Calculated properties

LiCo3Fe3Si2Ge2 [R3m]; PET-OMat-S (machine-learned potential); G_H 75.51 GPa; E_Hill 195.3 GPa; elastic stiffness coefficient c11 284.4 GPa; elastic stiffness coefficient c12 120.2 GPa; elastic stiffness coefficient c13 77.48 GPa; elastic stiffness coefficient c33 301.2 GPa
ScCu2InO4 [P-3m1, no. 164]; DFT-LDA; G_H 43.19 GPa; E_Hill 118.5 GPa; elastic stiffness coefficient c11 210.7 GPa; elastic stiffness coefficient c12 82.97 GPa
PbCrO4 [Cmmm]; MACE-MPA-0 (machine-learned potential); G_H 48.65 GPa; E_Hill 131.3 GPa
B2 LiMg; MEAM (force field); G_H 14.36 GPa; E_Hill 35.04 GPa; Poisson's ratio (Voigt–Reuss–Hill average) 0.220; longitudinal sound velocity v_l (polycrystalline) 5.524 km/s; S-wave velocity of the polycrystalline material 3.308 km/s; elastic Debye temperature θ_D 403.0 K
MnFeCo [P3m1, no. 156]; MEAM (force field); G_H 55.68 GPa; E_Hill 151.1 GPa; elastic stiffness coefficient c11 264.7 GPa; elastic stiffness coefficient c12 132.8 GPa; elastic stiffness coefficient c13 122.2 GPa; elastic stiffness coefficient c33 293.4 GPa
Hf2TiC3 [P-3m1, no. 164]; PET-OMat-S (machine-learned potential); G_H 163.6 GPa; E_Hill 397.3 GPa; elastic stiffness coefficient c11 448.7 GPa; elastic stiffness coefficient c12 123.6 GPa; elastic stiffness coefficient c13 127.4 GPa; elastic stiffness coefficient c33 433.4 GPa
Ti2NbN3 [Immm, no. 71]; MACE-MPA-0 (machine-learned potential); G_H 128.8 GPa; E_Hill 332.9 GPa
Fe3Co2Ni [Cmmm, no. 65]; MEAM (force field) (remark: doubtful: it relaxed to a cell whose proportions differ from the given one's by over 8%); G_H 63.93 GPa; E_Hill 173.7 GPa; Poisson's ratio (Voigt–Reuss–Hill average) 0.358; longitudinal sound velocity v_l (polycrystalline) 5.941 km/s; S-wave velocity of the polycrystalline material 2.793 km/s; elastic Debye temperature θ_D 413.2 K
Pt [Fm-3m]; CHGNet 0.3.0 (machine-learned potential); G_H 27.32 GPa; E_Hill 78.93 GPa; elastic stiffness coefficient c11 256.3 GPa; elastic stiffness coefficient c12 226.6 GPa; elastic stiffness coefficient c44 41.13 GPa; Poisson's ratio (Voigt–Reuss–Hill average) 0.444; vs observed: shear modulus = 64 GPa (approximate, sample dependent), Young's modulus = 172 GPa (293 K), C11 = 348.7 GPa (single crystal, 300 K, inelastic X-ray scattering), C12 = 250.7 GPa (fcc, 298 K), C44 = 76.5 GPa (single crystal, 300 K), Poisson's ratio = 0.38 (293 K)
AuInSn2 [P4/mmm, no. 123]; PET-OMat-S (machine-learned potential); G_H 12.38 GPa; E_Hill 34.48 GPa; elastic stiffness coefficient c11 65.76 GPa; elastic stiffness coefficient c12 46.63 GPa; elastic stiffness coefficient c13 47.21 GPa; elastic stiffness coefficient c33 71.54 GPa
MgZnO2 [P-4m2, no. 115]; GGA-PBE; G_H 43.83 GPa; E_Hill 117.3 GPa; ZnO–MgO mixing energy (F-43m endmembers as reference) -13.12 meV atom⁻¹
HfZrSiGeO8 [I-4m2, no. 119]; MACE-MPA-0+D3(BJ) (machine-learned potential); G_H 87.63 GPa; E_Hill 230.7 GPa; elastic stiffness coefficient c11 367.1 GPa; elastic stiffness coefficient c12 77.22 GPa; elastic stiffness coefficient c13 143.6 GPa; elastic stiffness coefficient c33 451.2 GPa